Q: What does PBEsol give for molybdenum mononitride in No. 194 (biaxially strained by -0.8% in the (0001) plane)?
A: The density of states within about 0.2 eV of the Fermi energy is 0.366 states/eV per atom, the energy relative to the unstrained structure is 2.958 meV/atom and the half-trace of the in-plane stress tensor (compression negative) is -6.217 GPa.

Q: What does HSE06 give for chromium dibromide in No. 136?
A: The highest spin magnetic moment among all atomic sites is 3.760 Bohr magnetons.

Task: estimate the r2SCAN result for Ga₂AlSbAs₂ in No. 8 (biaxially strained by +2% in the (001) plane).
Answer: cell parameter a 13.94 Å, unit-cell edge length b 4.206 Å, c-axis length 5.752 Å, D_calc 4.775 g cm⁻³, average nearest-neighbour interatomic distance 2.502 Å and shortest Al–neighbor distance in the first coordination shell 2.488 Å

Task: estimate the LDA result for Zn₄WO₇ in No. 216 (biaxially strained by +1% in the (111) plane) (remark: doubtful).
Answer: energy relative to the unstrained structure 1.804 meV/atom

Task: estimate the PBE result for wurtzite boron arsenide in No. 186 (biaxially strained by -1% in the (0001) plane).
Answer: εs 10

Q: What does PBEsol give for GaNiO₃ in No. 148 (remark: not the ground state; doubtful: the run may have ended in a false, metastable or unconverged electronic or spin state)?
A: The formation enthalpy is -1.3 eV per atom.

Q: What does LAK give for NaLiSe₂ in No. 187 (remark: doubtful: it includes the strain energy of another functional's geometry)?
A: The formation enthalpy is -1.0 eV per atom.

Q: What does PBEsol give for VNbCN in P3m1?
A: The atomic volume is 10 A^3/atom.

Task: estimate the PBEsol result for Pt₂Sn in No. 194 (at 20 gigapascals).
Answer: theoretical band-gap energy 0.0 eV

Task: estimate the vdW-DF-C09 result for Cd₃SSe₂ in No. 8 (uniaxial strain ε = -0.5% along [001]).
Answer: average electron effective mass 0.08 m₀

Q: What does r2SCAN+D3(BJ) give for AlInN₂ in No. 8 (biaxially strained by +0.75% in the (001) plane)?
A: The mean clamped-ion dielectric constant is 5.589 and the static refractive index n(0) averaged over directions is 2.364.

Q: What does r2SCAN give for NbWS₃Te in No. 156 (remark: doubtful: it includes the strain energy of another functional's geometry)?
A: The formation enthalpy is -0.8 eV per atom.

In the lab, PbF2 (fluorite, Fm-3m) at ambient pressure shows a static permittivity of 29 (single crystal, 298 K).
Q: What does PBE+D3(BJ) give for PbF2 in Fm-3m (at 2.5 GPa)?
A: The εs is 22.

Experimentally, Pb3SO6 (P21/m) has a volume of 16.23 Å³/atom (diffraction).
Q: What does r2SCAN+rVV10 give for Pb₃SO₆ in No. 63?
A: The atomic volume is 18 A^3/atom.

Q: What does WC give for Ti₃Nb₂VN₆ in No. 38?
A: The density of states within about 0.4 eV of the Fermi energy is 0.464 states/eV per atom.

Q: What does HSE06@PBE give for a two-dimensional crystal of In₃Al₂GaSe₆ (remark: doubtful)?
A: The E_vac − E_VBM is 6.6 eV.